First-principles data

tetragonal NiLi2Si (space group #129) by r²SCAN → electrical resistivity at 300 K 16.3 μΩ·cm
orthorhombic Ir2TcW (space group #25) by GGA-PBEsol → electrical resistivity at 300 K 9.0 μΩ·cm
SrZnSi (space group P63/mmc) by r²SCAN → electrical resistivity at 300 K 75.8 μΩ·cm
tetragonal ordered CaMg0.5Cd0.5 (space group #123) by GGA-PBEsol → electrical resistivity at 300 K 12.9 μΩ·cm
orthorhombic Al3Hf2 (space group #43) by r²SCAN → electrical resistivity at 300 K 32.1 μΩ·cm
tetragonal CdPtSc (space group #107) by r²SCAN → electrical resistivity at 300 K 32.4 μΩ·cm
tetragonal zirconium silicon telluride (space group #129) by r²SCAN → electrical resistivity at 300 K 19.0 μΩ·cm
tetragonal OsSc2 (space group #139) by GGA-PBEsol → electrical resistivity at 300 K 16.6 μΩ·cm
hexagonal InMgY (space group #189) by GGA-PBEsol → electrical resistivity at 300 K 40.4 μΩ·cm
tetragonal Be2CuIr (space group #123) by GGA-PBEsol → electrical resistivity at 300 K 6.9 μΩ·cm
tetragonal Ga4Sr (space group #139) by GGA-PBEsol → electrical resistivity at 300 K 18.1 μΩ·cm
LiRuAl2 (space group Fm-3m) by r²SCAN → electrical resistivity at 300 K 12.4 μΩ·cm
tetragonal PdLi4H4 (space group #139) by GGA-PBEsol → electrical resistivity at 300 K 24.4 μΩ·cm
D019 SnNi3 by r²SCAN → electrical resistivity at 300 K 11.5 μΩ·cm; vs measured: resistivity = 6.5 μΩ cm (single crystal, 300 K, resistivity with current along c)
tetragonal TcThSi (space group #129) by GGA-PBEsol → electrical resistivity at 300 K 43.7 μΩ·cm
trigonal SnAu3Li2 (space group #164) by r²SCAN → electrical resistivity at 300 K 17.4 μΩ·cm